Compound	Space group	Case	Theory	Remark	Result	measured
cubic cesium antimonide	Fm-3m	under uniaxial strain of -1.2% in the [110] direction	PBE	-	computed band gap 0.9 eV	unstrained Cs3Sb (DO3, Fm-3m): band gap 1.6 eV
HfZr3O8	C2/m	-	PBEsol	-	volume 11 Å³/atom	-
NbGe2Sb	P3m1	-	rev-vdW-DF2	-	volume 25 Å³/atom	-
YGaN2	P-4m2	same cell size and shape as InGaN2	GW (G0W0@PBE)	-	computed band gap 1.2 eV	-
Ge2SSe	P21/m	-1.5% uniaxial strain along [010]	GW (G0W0@PBE)	-	computed band gap 1.2 eV	unstrained Ge2SSe (alloy, Pnma): band gap 1.28 eV (optical absorption)
Cu3TaAs2I2	Cmm2	pressure: 3 GPa	PBEsol	-	volume 22 Å³/atom	-
Sc2InAlN4	Pmmm	biaxial ε∥ = -1.5%, (001) plane	PBE	-	mean electron effective mass 0.27 m_e	-
V2HfCN2	P3m1	-	MACE-MPA-0 (machine-learned potential)	-	lowest optical phonon at the zone centre (negative if imaginary) 119.8 cm⁻¹	-
Pb3Se2Te	P-3m1	-	PBEsol	-	volume 30 Å³/atom	-
VSnSe4	P-3m1	biaxial ε∥ = +2.25%, (0001) plane	r2SCAN+rVV10	-	net magnetic moment 0.2 μB/atom	-
SrCu2O2	I41/amd	biaxial ε∥ = -1.6%, (001) plane	PBE	-	lattice constant a 5.463 Å; lattice constant c 9.977 Å; density 5.504 g/cm³; mean distance to the nearest neighbour 1.983 Å; shortest distance from Cu to its first shell of neighbours 1.859 Å; longest distance from Cu to its first shell of neighbours 1.859 Å	unstrained SrCu2O2 (I41/amd): a = 5.48, c = 9.82 Å, density 5.54 g/cm³ (single crystal, X-ray density, X-ray diffraction)
MgCdGa4O8	F-43m	under uniaxial strain of -1% in the [110] direction	AM05	-	computed band gap 2.3 eV	-
Hg2Zn2SeTe3	Pm	-	Stillinger-Weber (force field)	-	volume 29 Å³/atom	-
Fe2Ni	P-3m1	-3.6% biaxial strain in the (0001) plane	TPSS	-	net magnetic moment 1.9 μB/atom	-
Cd2ZrTiO6	R3	-	PBEsol	-	volume 12 Å³/atom	-
delafossite AuAlO2	R-3m	-	r2SCAN	doubtful: it includes the strain energy of another functional's geometry	formation energy -2.0 eV/atom	-
TaNbW2C4	P2/m	biaxial ε∥ = +1%, (100) plane	PBEsol	-	computed band gap 0.0 eV	-
Fe13Mn3	P4/mmm	-	WC	-	net magnetic moment 1.9 μB/atom	-
Mo4S6SeTe	Pm	-	GLLB-SC	-	hole mass (harmonic mean over directions) 0.899 m_e	-
TaCrAlC	P63mc	-	LDA	-	density of states within about 0.2 eV of the Fermi level 0.585 states/eV per atom	-
Co3Pd2	I4/mmm	spins antiparallel between neighbouring (110) planes	LDA	-	density of states within about 0.4 eV of the Fermi level 2.167 states/eV per atom; largest spin moment on one atom 1.372 μB	-
NbHfO4	Cmmm	-	MACE-MPA-0 (machine-learned potential)	without LO-TO splitting	highest zone-center phonon frequency 637 cm-1	-
cubic indium nitride	-	biaxial ε∥ = +2%, (111) plane	PET-MAD-S 1.6 (machine-learned potential)	without LO-TO splitting	highest zone-center phonon frequency 447 cm-1	InN (F-43m): highest zone-centre phonon 457 cm⁻¹ (film, Raman scattering)
Bi2Br3I3	-	sheet, +2.4% uniaxial strain in its plane, at right angles to a shortest lattice vector	PW91	-	computed band gap 2.6 eV	-
AuGaOSe	Pmm2	pressure: 2 GPa	PBE+D3(BJ)	-	density 9.164 g/cm³; mean distance to the nearest neighbour 2.202 Å; mean distance from the Au site to its 8 nearest neighbours 2.783 Å	-
In3GaAsSb3	Cm	-	LDA	-	computed band gap 0.0 eV	-
germanium difluoride	P212121	biaxial ε∥ = -0.5%, (100) plane	rev-vdW-DF2	-	longest distance from F to its first shell of neighbours 1.922 Å; strain normal to the (100) plane 0.737 %	-
GeV2Te4	I-4m2	-	PBEsol	-	net magnetic moment 0.6 μB/atom	-
tellurium	C2/m	-	r2SCAN+D3(BJ)	doubtful: it relaxed to a cell whose proportions differ from the given one's by over 8%	volume 32 Å³/atom	Te (P3121): volume 33.99 Å³/atom (diffraction)
InAl2NSb2	I-4m2	-	PBE	-	density 5.112 g/cm³; mean distance to the nearest neighbour 2.399 Å; lattice constant a 3.983 Å; lattice constant c 17.46 Å; mean distance from the Sb site to its 4 nearest neighbours 2.726 Å	-
Sn6Bi3I2Cl	C2/m	pressure: 0.5 GPa	PBE	-	volume 34 Å³/atom	-
GeSSe	P3m1	-0.8% biaxial strain in the (0001) plane	SevenNet-l3i5+D3(BJ) (machine-learned potential)	without LO-TO splitting	highest zone-center phonon frequency 327 cm-1	-